First-principles data

monoclinic Sc4As2Se3 in C2/m, no. 12, under uniaxial strain of +3% in the [010] direction
functional: GGA-PBEsol
energy relative to the unstrained structure: 5.505 meV atom⁻¹
stress along the uniaxial loading direction (positive for tension): 2.781 GPa

Ni3Sn in Fm-3m
functional: GGA-PBEsol
density of states within about 0.2 eV of the Fermi energy: 0.680 states/eV per atom
average vF: 4.773 10⁵ m/s

cubic Nb3In in Pm-3n, no. 223
functional: HSE06 hybrid DFT
density of states within about 0.2 eV of the Fermi energy: 1.014 states/eV per atom

monoclinic Ta2MoGe2Si4 in C2, no. 5
functional: MS2
density of states within about 0.2 eV of the Fermi energy: 0.305 states/eV per atom

tetragonal LuZn4 in I4/mmm, no. 139
functional: r2SCAN+rVV10
atomic volume: 16.3 Å³/atom

BaSeBr in Immm
functional: DD-r2SCANH
calculated minimum vertical band gap: 3.837 eV

tetragonal FePbGe in P4/mbm, no. 127
functional: r2SCAN meta-GGA
enthalpy of formation: 0.30 eV/atom

Zr6AlSnC2 in Fm-3m, on the lattice of Ti6AlSnC2
functional: GGA-PBEsol
density of states within about 0.2 eV of the Fermi energy: 0.360 states/eV per atom

monoclinic NbPt2Se4STe in Cm, no. 8
functional: HLE17
density of states within about 0.2 eV of the Fermi energy: 0.297 states/eV per atom

tetragonal Cu7Pb in I4/mmm, no. 139
functional: HSE06 hybrid DFT
remark: doubtful: it relaxed to a cell whose proportions differ from the given one's by over 8%
calculated bandgap: 0.00 eV

rhombohedral Mg2Hg2S3Se in R3m, no. 160
functional: HSE06 hybrid DFT
E_onset (α = 10 μm⁻¹): 2.916 eV
reflectance R at λ = 589 nm: 18.46 %
refractive index at a wavelength of 589 nm: 2.451
imaginary refractive index (589 nm): 0.338
refractive index at a wavelength of 193 nm: 2.445
imaginary refractive index (193 nm): 0.950

tetragonal KInSe2 in I-42d, no. 122
functional: r2SCAN meta-GGA
atomic volume: 32.7 Å³/atom
measured: KInSe2 (C2/c): volume = 31.17 Å³/atom (diffraction)

rhombohedral In6MoO12 in R-3, no. 148
functional: r2SCAN meta-GGA
enthalpy of formation: -1.91 eV/atom

Ir4NiCu in P3m1, on the lattice of Co4NiCu
functional: PBEsol+DMFT
largest local d moment surviving at long times in the paramagnet: 0.111 Bohr magnetons
largest instantaneous d-electron local moment: 1.015 Bohr magnetons
quasiparticle mass renormalisation: 1.105

rhombohedral B5P2BiSb2 in R3m, no. 160
functional: GGA-PBEsol
enthalpy of formation: 0.32 eV/atom

monoclinic Ge2H8N2 in P21/c, no. 14, 2 GPa
functional: DFT-LDA
conduction-band effective mass: 0.58 m_0

ScGaGe in Cmcm
functional: GGA-PBEsol
atomic volume: 17.7 Å³/atom

Ca6SO2Br6 in P-31m
functional: DD-RSH-CAM
calculated minimum vertical band gap: 6.368 eV

In2Al2PAs3 in Cmmm
functional: r2SCAN meta-GGA
reflectance R at λ = 589 nm: 43.65 %
refractive index at a wavelength of 589 nm: 4.594
refractive index at a wavelength of 193 nm: 1.333
imaginary refractive index (193 nm): 2.256

tetragonal Mg3NbAu4 in P4/mmm, no. 123, +1% equibiaxial strain in (001)
functional: revTPSS
calculated bandgap: 0.00 eV

CuAgAl2Te4 in P1, +3% biaxial strain in the (001) plane, other dimensions held
functional: HSE06 hybrid DFT
average nearest-neighbor distance: 2.637 Å
minimum first-shell distance around Al: 2.542 Å
maximum distance from Al to its first-shell neighbors: 2.887 Å

NaCl-type HgSe
functional: r2SCAN+D3(BJ)-ATM
enthalpy of formation: -0.14 eV/atom
measured: HgSe (sphalerite, F-43m): formation enthalpy = -58.6 kJ/mol

cubic YMnNi4 in F-43m, no. 216
functional: rMS-RPBEl
density of states within about 0.2 eV of the Fermi energy: 0.720 states/eV per atom
electron spin polarization in an energy window around EF: -56.87 %
largest single-site spin moment (m_max): 4.067 Bohr magnetons

orthorhombic MnCoNi14 in Amm2, no. 38
functional: HSE06 hybrid DFT
remark: doubtful: it includes the strain energy of another functional's geometry
enthalpy of formation: -0.12 eV/atom